Computed values

Calculations on cubic Cu4AgSn (space group F-43m, No. 216) with r2SCAN yield a density of 9.38 g/cm³, an energy above competing phases of 51 meV/atom, a cohesive energy of 3.57 eV/atom and a states at Fermi level of 0.39 per eV per atom.
With r2SCAN, we obtain for BaAgCuGeTe4 (space group P31) a volume of 32.6 Å³ per atom.
With r2SCAN, we obtain for cubic GaV4S8 a size of the spin polarisation at Fermi level of 100 % and a lead of parallel spins over the best other order of 13 meV per magnetic atom.
Calculations on trigonal AlS (aluminum monosulfide) (space group P-3m1, No. 164) with r2SCAN yield a shear modulus of 14 GPa and a Young's modulus of 36 GPa.
Calculations on Sc7Ti4N12 (space group P-1) with PBEsol yield an energy of formation of -1.90 eV per atom.
Calculations on Pb3Sb4O9 (space group R3) (temperature: 300) with Boltzmann equation in PET-MAD, on a structure that the potential relaxed and DFT didn't yield a mean lattice thermal conductivity at 300 K by the Boltzmann equation in a learned potential of 0.65 W/(m K), a lattice thermal conductivity in its best direction at 300 K by the Boltzmann equation in a learned potential of 0.67 W/(m K), a lattice thermal conductivity in its worst direction at 300 K by the Boltzmann equation in a learned potential of 0.61 W/(m K), a ratio of the best direction's lattice thermal conductivity to the worst's at 300 K by the Boltzmann equation in a learned potential of 1.10, a mean lattice thermal conductivity with one isotope of each element at 300 K by the Boltzmann equation in a learned potential of 0.65 W/(m K) and a mean width of the phonons, as a share of their frequency, at 300 K by the Boltzmann equation in a learned potential of 6.83 %.
With r2SCAN, we obtain for rhombohedral Cu6Cd3Sb4S12 (space group R3, No. 146) (temperature: 300) a lattice thermal conductivity along c at 300 K by the Boltzmann equation in r2SCAN of 2.52 W/(m K).
Calculations on stibioclaudetite (SbAsO3) (space group P2_1/c, No. 14) with r2SCAN+D4 yield a volume of 16.1 Å³ per atom. As measured, SbAsO3 (P21/c) has a volume of 16.33 Å³/atom (diffraction).
Calculations on GaAl3N4 (space group P63mc) with HSE06 yield an energy of formation of -1.27 eV per atom.
With r2SCAN, we obtain for Be3GePN5 (space group P21) (temperature: 300) a lattice thermal conductivity along c at 300 K by the Boltzmann equation in r2SCAN of 44.99 W/(m K).
Calculations on monoclinic Ti4NbN4 (space group Cm, No. 8) with r2SCAN yield a density of 5.88 g/cm³, an energy above competing phases of 62 meV/atom, a cohesive energy of 6.60 eV/atom and a states at Fermi level of 0.39 per eV per atom.
With r2SCAN+U, we obtain for orthorhombic CoTaNb2O5 (space group Amm2, No. 38) an energy of formation of -2.14 eV per atom.
Calculations on the (201) surface of orthorhombic BiScS3 (space group Pnma, No. 62) with r2SCAN yield a surface energy of 0.55 J/m².
With r2SCAN, we obtain for Hf3TaPbBi3 (space group R3) a volume of 23.1 Å³ per atom.
With r2SCAN, we obtain for rhombohedral Fe12GaSi3 (space group R-3m, No. 166) a density of 7.52 g/cm³, an energy above competing phases of 33 meV/atom, a cohesive energy of 4.71 eV/atom and a states at Fermi level of 0.71 per eV per atom.
With r2SCAN, we obtain for rhombohedral Al4B9 (space group R-3m, No. 166) an energy of formation of -0.07 eV per atom.
Calculations on orthorhombic Ba4SrFeRu2O12 (space group Fmm2, No. 42) with r2SCAN+U yield a volume of 14.6 Å³ per atom.
With r2SCAN+rVV10, we obtain for trigonal Pt2GeS6 (space group P-31m, No. 162) (temperature: 300) a lattice thermal conductivity in its best direction at 300 K by the Boltzmann equation in r2SCAN of 52.62 W/(m K), a mean lattice thermal conductivity with one isotope of each element at 300 K by the Boltzmann equation in r2SCAN of 37.20 W/(m K), a share of the heat-carrying phonons' scattering that is by four-phonon collisions at 300 K by the Boltzmann equation in r2SCAN of 3.9 %, a free path beyond which half of the heat is carried at 300 K by the Boltzmann equation in r2SCAN of 132.4 nm, a lattice thermal conductivity along a at 300 K by the Boltzmann equation in r2SCAN of 52.62 W/(m K) and a lattice thermal conductivity along b at 300 K by the Boltzmann equation in r2SCAN of 52.62 W/(m K).
Calculations on the (0001) surface of hexagonal InNb3S6 (space group P-62m, No. 189) with r2SCAN yield a work function of 4.67 eV.
With r2SCAN, we obtain for monoclinic CaV4O11 (space group C2/m, No. 12) a shear modulus of 24 GPa and a Young's modulus of 57 GPa.
Calculations on the (001) surface of monoclinic LiBaYCd3Sb4 (space group P2_1/m, No. 11) with r2SCAN yield a surface energy of 0.41 J/m².
With HSE06, we obtain for tetragonal Zn3GeP2Se2 (space group P-4m2, No. 115) a calculated least direct gap of 1.36 eV and a calculated band gap with spin-orbit coupling of 1.28 eV.
With r2SCAN, we obtain for tetragonal Cs4VSe4 (space group P4_2/nmc, No. 137) a bulk modulus of 16 GPa.
Calculations on hexagonal Y3AlSi5 (space group P-62m, No. 189) (spin-orbit: if heavy) with isotropic Eliashberg theory in r2SCAN yield a superconducting temperature by isotropic Eliashberg theory in r2SCAN, with any correction for spin-orbit coupling of 4.4 K.